Calculated properties

## AsTaO4 (#65)
PBEsol results
theoretical density: 7.376 g/cm³
average nearest-neighbor distance ⟨dNN⟩: 2.001 Å
cell length a: 6.727 Å
cell length b: 6.898 Å
cell parameter along the c axis: 3.104 Å
average As-site bond length (6 nearest neighbors): 2.115 Å

## LaMnPS (P4/nmm)
PW91 results
density of states within about 0.2 eV of the Fermi energy: 0.476 states/eV per atom
DOS spin polarization near EF: -2.28 %
maximum site-projected spin moment: 1.737 μ_B

## CaF2-type NiSi2, +1% biaxial strain parallel to (111)
GFN1-xTB (tight binding) results
remark: without LO-TO splitting
top zone-centre optical mode: 195 cm⁻¹

## Na2As2SnS6 (P-3)
PBEsol results
electron band mass: 0.37 m_e

## GeC5 (#156), +1.2% biaxial strain parallel to (0001)
PBEsol results
relative change in the (0001) interplanar spacing: -0.258 %

## NiV2O6 (#12)
PBEsol results
remark: doubtful
hole effective mass (harmonic mean over directions): 3.219 m_e

## PbFI, sheet, +1.5% biaxial strain in its plane
HSE06 results
calculated band gap: 3.2 eV

## Ti2GeO6 (C222)
r2SCAN results
remark: doubtful
heat of formation: -2.7 eV atom⁻¹

## PbI2, sheet
PW91 results
electron affinity χ: 3.9 eV

## Pt3Cd3Sn2 (#6), -2% biaxial strain parallel to (001)
PBEsol results
average volume per atom: 19 A^3/atom

## BaAl2SnO6 (#155)
vdW-DF results
hole effective mass (harmonic mean over directions): 1.109 m_e

## Cu2O (#224)
PBE+U results
average volume per atom: 13 A^3/atom
experimental value: volume 12.97 Å³/atom (diffraction)

## Ga3PAs2 (P3m1)
HSE06@PBE results
calculated smallest direct gap: 1.762 eV

## Ta2TiVC4 (#47), -1.6% biaxial strain parallel to (010)
PBEsol results
average volume per atom: 10 A^3/atom

## Li2Mn6HgO12 (#147)
r2SCAN results
net magnetic moment μ: 1.0 μB per atom

## LiPtF6 (#148)
LDA results
density of states within about 0.2 eV of the Fermi energy: 0.891 states/eV per atom

## wurtzite AlP (P63mc), -2.4% biaxial strain in the (11-20) plane
MACE-MPA-0+D3(BJ) (machine-learned potential) results
lowest optical phonon frequency at Γ (imaginary shown as negative): 97.36 cm⁻¹

## Ba3Ti2ZrO9 (Cmmm), -2.4% biaxial strain in the (001) plane, other dimensions held
r2SCAN results
remark: doubtful
hole effective mass (harmonic mean over directions): 1.269 m_e
ΔE vs. the undeformed cell: 22.95 meV/atom

## ordered MoS0.25Se1.75 (#6), uniaxially strained by -2% along [100]
GFN1-xTB (tight binding) results
remark: doubtful: it relaxed to a cell whose proportions differ from the given one's by over 8%
average volume per atom: 20 A^3/atom

## wurtzite ZnS, -2.4% biaxial strain parallel to (0001)
MACE-MPA-0 (machine-learned potential) results
ΔE vs. the undeformed cell: 11.30 meV/atom
mean biaxial stress (tension positive): -3.876 GPa

## MgZnO2 (P3m1)
rigid-ion Morse (force field) results
total energy with respect to the Cm structure: 0.48 meV/atom

## anatase-type SnO2
MACE-MPA-0 (machine-learned potential) results
average volume per atom: 14 A^3/atom
experimental value: SnO2 (P42/mnm): volume 11.97 Å³/atom (diffraction)

## HfCoNi2Si4 (Pm), -1% uniaxial strain along [100]
PBEsol results
cell length a: 5.199 Å
cell length b: 3.666 Å
cell parameter along the c axis: 5.501 Å
theoretical density: 7.564 g/cm³
average nearest-neighbor distance ⟨dNN⟩: 2.318 Å
minimum first-shell distance around Co: 2.194 Å

## Tl2CdGeTe4 (#121)
HSE06@PBE results
calculated band gap: 0.9 eV